[r2SCAN] monoclinic AlGaHgLi2S5 (#5): shear modulus = 22 GPa, Young's modulus = 57 GPa
[r2SCAN] orthorhombic Au2Ba2Si (#63): shear modulus = 16 GPa, Young's modulus = 41 GPa
[r2SCAN] rhombohedral Ti2CN (#166): shear modulus = 208 GPa, Young's modulus = 501 GPa; vs observed: Ti2CN (alloy, Fm-3m): Young's modulus = 430 GPa (sound velocity)
[r2SCAN] tetragonal Sc2Sr3O5Cl2 (#139): shear modulus = 47 GPa, Young's modulus = 117 GPa